Calculated properties

When Fe2CoPt2Ni in P4mm is calculated with WC, the magnetic moment per atom is 1.48 μB/atom.
We ran WC on Heusler Co$_2$MnSi in No. 225 ((001) plane strained biaxially by -0.8%) and found that its magnetic moment per atom is 1.25 μB/atom. When unstrained Co2MnSi (L2_1, Fm-3m) is measured, the saturation moment per atom is 1.24 μB.
When wolframite-type WFeO$_4$ ((001) plane strained biaxially by +1.5%) is calculated with r²SCAN, the magnetic moment per atom is 0.67 μB/atom.
We ran r²SCAN on Co$_2$Ag$_2$TeO$_6$ in No. 12 and found that its magnetic moment per atom is 0.55 μB/atom.
When Mn3Fe3PdNi in Cmcm (at 3 GPa) is calculated with GGA-PBEsol, the magnetic moment per atom is 1.98 μB/atom.
When CrSiTe$_3$ in No. 148 is calculated with mBJ, the magnetic moment per atom is 0.60 μB/atom. In experiments on it, the saturation moment per atom is 0.56 μB (single crystal, 2 K, vibrating sample magnetometry).
When Ir$_{13}$Cr$_3$ in No. 38 is calculated with GGA-PBEsol (remark: doubtful), the magnetic moment per atom is 0.04 μB/atom.
We ran r²SCAN on RuCs$_2$Cl$_5$Br in No. 107 (uniaxial strain ε = +0.75% along [100]) and found that its magnetic moment per atom is 0.22 μB/atom.